Computed values

Crystal  Space group  Case  experimental value  Functional  Remark  Electron affinity at the semilocal level [eV]  Ionization potential (semilocal DFT) [eV]
orthorhombic GaLiSe2  -  (010) surface plane  -  r2SCAN meta-GGA  -  3.55  6.28
ZnAl2Te4  I-4  (100) surface  -  r2SCAN+rVV10  about 0.4 eV less on a face of like energy  4.12  6.02
MgCu2SiSeS3  Cm  (001) surface plane  -  r2SCAN+rVV10  -  3.08  4.98
ZrSi2O6  C2/c  (110) surface plane  -  r2SCAN+rVV10  about 1.4 eV more on a face of like energy  1.85  7.43
W2DyLiO8  P2/c  (100) surface plane  -  r2SCAN+rVV10  4f levels left out  3.61  7.61
cristobalite-like GeSe2  I-42d  (110) surface plane  -  r2SCAN+rVV10  -  4.30  6.10
AlSiTe  R-3m  (0001) surface plane  -  r2SCAN+rVV10  -  3.48  4.58
Al2SrO4  P6_322  (0001) surface plane  -  r2SCAN+rVV10  about 0.4 eV more on a face of like energy; the crystal distorts in a learned potential  2.17  6.17
InGeTe3  P-31m  (0001) surface  -  r2SCAN+rVV10  -  4.88  5.37
Ga2ZnGeN4  I-42m  (110) surface plane  -  r2SCAN+rVV10  -  4.09  6.18
ThOSe  P4/nmm  (001) surface plane  -  r2SCAN+rVV10  -  5.04  6.18
Rb2CdSiSe4  I-42m  (110) surface  -  r2SCAN+rVV10  about 2.4 eV more on a face of like energy  0.62  3.53
perovskite SnBaO3  -  (100) surface plane  SnBaO3 (Pm-3m): electron affinity 3.91 eV, ionisation energy 7.01 eV  r2SCAN+rVV10  from the mean of two faces 2.0 eV apart  3.40  5.05
AuSiP  R3m  (11-20) surface plane  -  r2SCAN+rVV10  -  4.91  5.97
SnSe3  P21/m  (001) surface  -  r2SCAN+rVV10  from the mean of two faces 0.5 eV apart; the crystal distorts in a learned potential  4.50  4.65
SmKSe2  R-3m  (10-14) surface plane  -  r2SCAN+rVV10  4f levels left out  2.83  5.00
bixbyite In2O3  Ia-3  (111) surface  electron affinity 4.18 eV ((111) face, 300 K, photoemission); In2O3 (Ia-3): ionisation energy 8.15 eV  r2SCAN+rVV10  -  5.29  6.94
Pd3Nb2Se8  Pbam  (110) surface plane  -  r2SCAN+rVV10  -  4.77  5.39
BaHf(PO4)2  C2/m  (11-2) surface  -  r2SCAN+rVV10  -  2.34  7.99
BiS2  C2/m  (001) surface plane  -  r2SCAN+rVV10  -  3.88  5.18
CdAu2GeSe2S2  C2  (201) surface  -  r2SCAN+rVV10  from the mean of two faces 0.4 eV apart  4.31  6.27
BaMgTe2O7  Ama2  (010) surface  -  r2SCAN+rVV10  -  2.22  5.22
SmSI  R-3m  (0001) surface  -  r2SCAN+rVV10  4f levels left out  3.71  6.39
CdAg2GeTe2Se2  C2  (100) surface plane  -  r2SCAN+rVV10  -  4.63  4.96